Calculated properties

Q: What does PBE+D3 give for P substituting for C in a sheet of C (5.56% P)?
A: The net spin moment of the cell is 1 μB and the largest spin moment on one atom is 0.191 μB.

Task: estimate the PBE result for the α-Ga2O3(10-11) surface (8.4 Å film).
Answer: ionization energy 7.3 eV

Q: What does PBE give for the Cd5SSe2Te2(11-20) surface in R3m (6.7 Å film)?
A: The mean distance to the nearest neighbour is 2.657 Å, the distance between the film's outermost nuclei is 5.172 Å and the shortest distance between two atoms is 2.496 Å.

Q: What does PBEsol give for the SnSi2N4(010) surface in P21/m (7.6 Å film)?
A: The ionization energy is 5.7 eV.

Task: estimate the r2SCAN result for the L12 La3In(111) surface in Pm-3m (5.9 Å film).
Answer: computed band gap 0.0 eV
Experimentally, bulk La3In (Pm-3m) has a band gap of 0 eV (a metal, no gap).

Task: estimate the PET-OMAD-S (machine-learned potential) result for the point defect V_Zn⁰ in MgZnTe2 in P3m1 (36-atom cell, from the pure elements) (remark: doubtful: the cell isn't fully relaxed).
Answer: defect formation energy 2.2 eV

Q: What does r2SCAN give for the point defect O_i⁰ in HfRuP in P31m (27-atom cell, from the pure elements) (remark: doubtful: two programs disagree under PBEsol)?
A: The defect formation energy is -1.4 eV.

Q: What does r2SCAN give for B4N3As in P3m1?
A: The density of states within about 0.4 eV of the Fermi level is 0.117 states/eV per atom.

Task: estimate the revPBE result for the Nb2WMo2(100) surface in C2/m (6.5 Å film).
Answer: work function 2.9 eV

Task: estimate the LDA result for an isolated sheet of PbBrI in P3m1 (1 layer) (remark: doubtful).
Answer: electron affinity 4.3 eV

Q: What does PBE+D3(BJ) give for the point defect Sb_S (site 2 of 2) in Mo2SSe3 in P3m1 (1 in 6) (remark: doubtful)?
A: The net spin moment of the cell is 0.221 μB and the largest spin moment on one atom is 0.027 μB.

Q: What does PBEsol give for the (100) surface of In3GaTe2Se2 in C2 (12.2 Å film) (remark: doubtful: the cells may differ in a second way, such as a distortion that only some of them made, so their differences needn't come from the stated change)?
A: The surface energy is 0.2 J/m2.

Q: What does rev-vdW-DF2 give for the point defect Se_Mo⁰ (next to 6 Te) in MoSeTe in P-6m2 (24-atom cell) (remark: doubtful: the moment doesn't fit the electron count, so bands are partly filled on this k-mesh)?
A: The net spin moment of the cell is 0.668 μB and the largest spin moment on one atom is 0.344 μB.

Q: What does PBEsol give for the W2MoSi6(110) surface in C2/m (8.5 Å film) (remark: doubtful: it includes the strain energy of another functional's geometry)?
A: The surface energy is 2.7 J/m2.

Q: What does PBEsol give for tetragonal BaNi2As2?
A: The energy of formation is -0.7 eV/atom.

Q: What does r2SCAN give for ScTaNb2Re2 in Imm2?
A: The energy of formation is -0.2 eV/atom.